Simulation summary

Crystal, Symmetry, System, Functional, Average volume per atom [Å3/atom], lab value
La2Ru3Pt3B4, P6/mmm, -3% biaxial strain in the (10-10) plane, DFT-PBEsol, 13.4, -
GeHf₂Sn, "R3m, #160", -, DFT-PBEsol, 21.4, -
C₂TiV, "P4/mmm, #123", -, GFN1-xTB (tight binding), 9.0, -
O₂Si, "Cc, #9", +1% uniaxial deformation along [010], DFT-PBE, 16.0, unstrained O2Si (Cc): volume 14.74 Å³/atom (diffraction)
Sc2InGaO6, P-6m2, -, DFT-PBEsol, 11.9, -
AsGa₃P₂, "Cm, #8", "ordered, space group Cm", DFT-PBEsol, 20.9, -
C₂HfSi, "P3m1, #156", -, optB86b-vdW, 13.1, -
Mg₂O₃Zn, "P-3m1, #164", +0.8% uniaxial deformation along [0001], DFT-r2SCAN, 9.5, -
HfTiGe2Si2, F222, +1.6% biaxial strain in the (010) plane, CHGNet 0.3.0 (machine-learned potential), 16.7, -
hexagonal close-packed Ni, -, -, DFT-PBE, 10.9, Ni (Fm-3m): volume 10.94 Å³/atom (diffraction)
B2 PbTe, -, -, PET-MAD-S 1.6 (machine-learned potential), 31.9, "PbTe (Fm-3m): volume 33.36 Å³/atom (120 K, diffraction)"
Al2NP, P3m1, at 1.5 GPa, PET-OMAD-S (machine-learned potential), 14.7, -
SrPbTi2O6, P4/mmm, -1% uniaxial strain along [001], PET-MAD-S 1.6 (machine-learned potential), 12.0, -
NbO₆Rb₂Ta, "Pm, #6", -, DFT-PBEsol, 13.3, -
GeNi₄Si₃, "R3, #146", -, PET-OMat-S (machine-learned potential), 11.9, -
WC-type NTa, -, +2.4% uniaxial deformation along [0001], DFT-PBEsol, 10.8, unstrained NTa (P-6m2): volume 10.78 Å³/atom (diffraction)